Computed values

With DFT-PBEsol, we obtain for SrPbO3 in R-3 an energy of formation of -1.8 eV/atom. When SrPbO3 (Pnma) is measured, the formation enthalpy is -949.4 kJ/mol, or -1.968 eV/atom (powder, 298.15 K, isoperibol solution calorimetry in 6M HCl).
With DFT-PBEsol, we obtain for Al<sub>4</sub>ZnAs<sub>4</sub>S in R3m a volume of 22 Å³/atom.
Calculations on magnesium indium gallium oxide (MgInGa<sub>4</sub>O<sub>8</sub>) in F-43m with hybrid DFT (HSE06) (remark: without LO-TO splitting) yield a top optical phonon of 653 cm-1.
Calculations on ZnAl<sub>2</sub>Te<sub>4</sub> (zinc aluminum telluride) in Fd-3m with DFT-PBEsol (remark: without LO-TO splitting) yield a top optical phonon of 330 cm-1.
Calculations on MgHg4SeTe4 in Imm2 with PET-OMAD-S (machine-learned potential) yield a volume of 33 Å³/atom.
With BLYP, we obtain for NiAs-type chromium(II) sulfide in P6<sub>3</sub>/mmc (using the NbS cell parameters) a theoretical band gap of 0.0 eV.
With DFT (r2SCAN), we obtain for LiBa2AgP2 in P-6m2 a lattice constant a of 4.500 Å, a lattice constant c of 8.843 Å, a density of 4.835 g/cm³ and a mean distance to the nearest neighbour of 2.866 Å.
With optB88-vdW, we obtain for In<sub>2</sub>Tl<sub>3</sub>Cl<sub>2</sub>Br<sub>3</sub> in Cm an energy of formation of -1.1 eV/atom.
Calculations on magnesium tantalum nitride (MgTaN<sub>2</sub>) in R-3m with DFT (r2SCAN) yield a density of 9.339 g/cm³, a mean distance to the nearest neighbour of 2.172 Å, a lattice constant a of 3.044 Å, a lattice constant c of 15.51 Å and a mean distance from the Mg site to its 6 nearest neighbours of 2.201 Å.
With WC, we obtain for zinc hafnium oxide (ZnHfO<sub>3</sub>) in R3c an energy of formation of -2.9 eV/atom.
Calculations on CaZnAl intermetallic in P4/nmm with HSEsol yield a theoretical band gap of 0.0 eV.
Calculations on ordered Cs<sub>0.25</sub>Rb<sub>0.25</sub>Na<sub>0.5</sub>Br<sub>0.25</sub>Cl<sub>0.75</sub> in Cm with PET-MAD-S 1.6 (machine-learned potential) (remark: without LO-TO splitting) yield a top optical phonon of 190 cm-1.
Calculations on ordered Mg<sub>0.2</sub>Hg<sub>0.6</sub>Zn<sub>0.2</sub>Te in R3m (external pressure of 4.5 GPa) with hybrid DFT (HSE06) yield a theoretical smallest direct gap of 0.831 eV.
Calculations on CsKBr2 in R-3m (at 2 GPa) with hybrid DFT (HSE06) (remark: without LO-TO splitting) yield a top optical phonon of 135 cm-1.
With DFT (r2SCAN), we obtain for Mg<sub>3</sub>V<sub>2</sub>O<sub>8</sub> (magnesium orthovanadate) in Cmce ((100) biaxial strain, ε<sub>∥</sub> = +1.5%, ε<sub>⊥</sub> = 0) a static permittivity of 10. When unstrained Mg3V2O8 (Cmce) is measured, the static permittivity is 7.9 (ceramic, microwave frequency, sintered at 950 C).
With PET-OMAD-S (machine-learned potential), we obtain for BaAs<sub>2</sub>B<sub>2</sub>O<sub>7</sub> in R32 a lowest optical phonon at the zone centre (negative if imaginary) of 75.71 cm⁻¹.
With MACE-MPA-0 (machine-learned potential), we obtain for ordered Ba<sub>0.5</sub>Ca<sub>0.5</sub>TiO<sub>3</sub> in R3 a shear modulus (Hill average) of 52.83 GPa, a Young's modulus (Hill average) of 137.8 GPa, a highest zone-centre vibration of the computed cell of 695.6 cm⁻¹, an energy of mixing from CaTiO3 and BaTiO3 in the R-3 structure of 8.694 meV/atom, a Poisson's ratio (Hill average) of 0.304 and a longitudinal speed of sound in a polycrystal of 6.441 km/s.
Calculations on rubidium actinium telluride (RbAcTe<sub>2</sub>) in P6<sub>3</sub>/mmc with PET-MAD-S 1.6 (machine-learned potential) yield a volume of 43 Å³/atom.
Calculations on VRhZn intermetallic in P4/nmm with DFT (r2SCAN) yield a density of states within about 0.4 eV of the Fermi level of 0.621 states/eV per atom.
Calculations on Na2K in P63/mmc with DFT-PBEsol yield a volume of 47 Å³/atom. Experimentally, it has a volume of 49.76 Å³/atom (diffraction).
With r²SCAN+rVV10, we obtain for indium nickel fluoride (InNiF<sub>6</sub>) in R-3 (uniaxially strained by -1.5% along [0001]) a largest spin moment on one atom of 2.248 μB.
Calculations on sodium lutetium telluride (NaLuTe<sub>2</sub>) in R-3m with DFT-PBEsol yield an elastic constant C13 of 19.49 GPa, an elastic constant C33 of 47.15 GPa, an elastic constant C44 of 19.49 GPa, a Poisson's ratio (Hill average) of 0.242, a longitudinal speed of sound in a polycrystal of 3.099 km/s and a transverse speed of sound in a polycrystal of 1.808 km/s.
With DFT (r2SCAN), we obtain for Nb<sub>3</sub>Cr intermetallic in Immm (remark: without LO-TO splitting) a top optical phonon of 251 cm-1.
With DD-r²SCANH, we obtain for pyrochlore scandium disilicate in Fd-3m (external pressure of 8 GPa) a theoretical smallest direct gap of 6.950 eV.